{"formula": "Li2AcAlTe3S", "sg": "Cm", "xc": "DFT-r2SCAN", "static dielectric constant": 14}
{"formula": "KTlI2", "sg": "R3m", "case": "ε = +4.5% along [11-20], all other strain components zero", "xc": "SG4", "energy relative to the unstrained cell [meV/atom]": 4.308, "uniaxial stress, positive in tension [GPa]": 0.704}
{"formula": "β-tin", "sg": "I41/amd", "case": "+0.5% [100] uniaxial strain", "xc": "DFT-HSE06", "volume [Å³/atom]": 27, "experimental value": "unstrained Sn (I41/amd): volume 27.06 Å³/atom (298 K, diffraction)"}
{"formula": "Cd2Zn3S2Se3", "sg": "R3m", "case": "(11-20) biaxial strain, ε = +1%", "xc": "DFT-HSE06", "remark": "without LO-TO splitting", "highest zone-center phonon frequency [cm-1]": 317}
{"formula": "RbRhF6", "sg": "R-3m", "xc": "DFT-PBEsol", "bulk modulus [GPa]": 15}
{"formula": "HfTiN2S", "sg": "I4mm", "xc": "MS0", "hole mass (harmonic mean over directions) [m_e]": 0.614}
{"formula": "Ir5LiAl4", "sg": "P4/mmm", "xc": "PET-MAD-S 1.6 (machine-learned potential)", "bulk modulus [GPa]": 197}
{"formula": "Al4BAs3Sb2", "sg": "R3m", "xc": "DFT-HSE06", "remark": "doubtful: it includes the strain energy of another functional's geometry", "formation energy [eV/atom]": -0.2}
{"formula": "1T-TiSe2", "sg": "P-3m1", "case": "+2.4% uniaxial strain along [11-20]", "xc": "rVV10", "density of states within about 0.2 eV of the Fermi level [states/eV per atom]": 0.338, "mean Fermi velocity [10⁵ m/s]": 3.109, "energy relative to the unstrained cell [meV/atom]": 3.860, "uniaxial stress, positive in tension [GPa]": 2.261}
{"formula": "Sc2AuAl3", "sg": "R-3m", "xc": "MACE-MPA-0 (machine-learned potential)", "remark": "without LO-TO splitting", "highest zone-center phonon frequency [cm-1]": 401}
{"formula": "InGa3AlSb5", "sg": "Imm2", "xc": "DFT-r2SCAN", "calculated smallest direct gap [eV]": 0.436}
{"formula": "Fe2Al3", "sg": "P-3m1", "xc": "DFT-r2SCAN", "remark": "not the ground state", "net magnetic moment [μB/atom]": 0.8}